Simulation summary

SrTiN2 (P4/nmm)
functional: HSE06
average volume per atom: 14 A^3/atom

AgCuHgSnTe4 (No. 82)
functional: r2SCAN+rVV10
average volume per atom: 31 A^3/atom

NdZn3Pb (I4mm)
functional: PBEsol
average volume per atom: 21 A^3/atom

GeSe (No. 186)
functional: HSE06
average volume per atom: 35 A^3/atom
lab value: GeSe (Pnma): volume 22.57 Å³/atom (diffraction)

Cu2HgO2 (No. 12)
functional: r2SCAN+U
average volume per atom: 15 A^3/atom

Ba2LaCu3O7 (Pmmm)
functional: r2SCAN
average volume per atom: 14 A^3/atom

Gd5Sc3O12 (No. 1)
functional: r2SCAN
average volume per atom: 14 A^3/atom

NaIn3Cl4 (No. 160)
functional: r2SCAN+rVV10
average volume per atom: 27 A^3/atom

murdochite (PbCu6O8)
functional: r2SCAN+U
average volume per atom: 13 A^3/atom

LiSrPO4 (No. 173)
functional: r2SCAN
average volume per atom: 13 A^3/atom

Bi3NbO7 (P21)
functional: HSE06
average volume per atom: 15 A^3/atom

Y5GeTe4 (No. 87)
functional: r2SCAN+rVV10
average volume per atom: 28 A^3/atom

Ga5As3S3 (No. 25)
functional: r2SCANh
average volume per atom: 23 A^3/atom

HgZnSi2As3P (No. 7)
functional: r2SCANh
average volume per atom: 22 A^3/atom

Ti3O5 (No. 9)
functional: r2SCAN+U
average volume per atom: 11 A^3/atom
lab value: Ti3O5 (Cmcm): volume 10.77 Å³/atom (diffraction)

Ge5Si (No. 55)
functional: r2SCAN
average volume per atom: 23 A^3/atom

CuPt-ordered Ga2AsP
functional: r2SCAN+rVV10
average volume per atom: 21 A^3/atom

La6Mg2P3S4 (No. 166)
functional: r2SCAN+rVV10
average volume per atom: 25 A^3/atom

AgCuO2 (No. 14)
functional: r2SCAN
average volume per atom: 12 A^3/atom
lab value: volume 11.88 Å³/atom (diffraction)

ZnFe2O3 (F222)
functional: r2SCAN+U
average volume per atom: 12 A^3/atom

BiSnSe2 (No. 123)
functional: r2SCAN+rVV10
average volume per atom: 28 A^3/atom

NaSrTa2O6 (R-3)
functional: PBEsol
average volume per atom: 13 A^3/atom

BeAl2SiN4 (No. 121)
functional: r2SCAN
average volume per atom: 9 A^3/atom

Sc3Zr5N (No. 156)
functional: r2SCAN
average volume per atom: 22 A^3/atom